compound  symmetry  method  remark  net magnetization [μB per atom]  experiment
Fe4Ga  I4/m  r2SCAN meta-GGA  -  2.08  -
Sn₃Be₈WSi₄P₁₆  No. 82  r2SCAN meta-GGA  the magnetic order is undecided  0.06  -
Al₂PdRu  No. 123  r2SCAN meta-GGA  -  0.00  -
W₇Nb  No. 229  r2SCAN meta-GGA  -  0.00  -
Ta₂Zr₂C₃  No. 166  r2SCAN meta-GGA  -  0.00  -
Zn₂MgTe₃  No. 9  r²SCAN+rVV10  -  0.00  -
PX-phase TiPbO₃  -  r²SCAN+U  -  0.00  -
Pb8Zr4Ti3SiO24  I4mm  r²SCANh  -  0.00  -
NiLuBC  No. 129  r2SCAN meta-GGA  -  0.00  -
Ni₂CoFe  No. 123  r2SCAN meta-GGA  -  1.50  -
Nd₅As₂O₁₀Cl  No. 12  r²SCAN+rVV10  4f moments left out  0.00  -
La7Y24VO48  R-3  HSE06 hybrid DFT  the magnetic order is undecided  0.03  -
Cu3Au-type Pt₃Mn  -  r2SCAN meta-GGA  -  1.14  saturation moment per atom = 1.03 μB (Cu3Au type, 77 K)
InZrNi₂  No. 194  r2SCAN meta-GGA  -  0.00  -
Ga₅Ru₆Mo  No. 65  r2SCAN meta-GGA  -  0.00  -
Sc5HfC4  C2/m  r2SCAN meta-GGA  -  0.11  -
BaCaIn4Se8  Fddd  HSE06 hybrid DFT  -  0.00  -
OsRe  No. 187  r2SCAN meta-GGA  -  0.00  -
Au₃Ho  No. 59  r2SCAN meta-GGA  4f moments left out  0.00  -
Ru₁₁RhO₄₈  No. 5  r²SCAN+rVV10  the magnetic order is undecided  0.02  -
Co₂₄Fe₇Ge  No. 221  r2SCAN meta-GGA  -  1.93  -
In31GeN32  Pm-3m  r2SCAN meta-GGA  -  0.00  -
TaAg₃S₄  No. 215  r2SCAN meta-GGA  -  0.00  -
ReCrSr₂O₆  No. 225  r2SCAN meta-GGA  -  0.10  ReCrSr2O6 (Fm-3m): saturation moment per atom = 0.129 μB (film, magnetometry)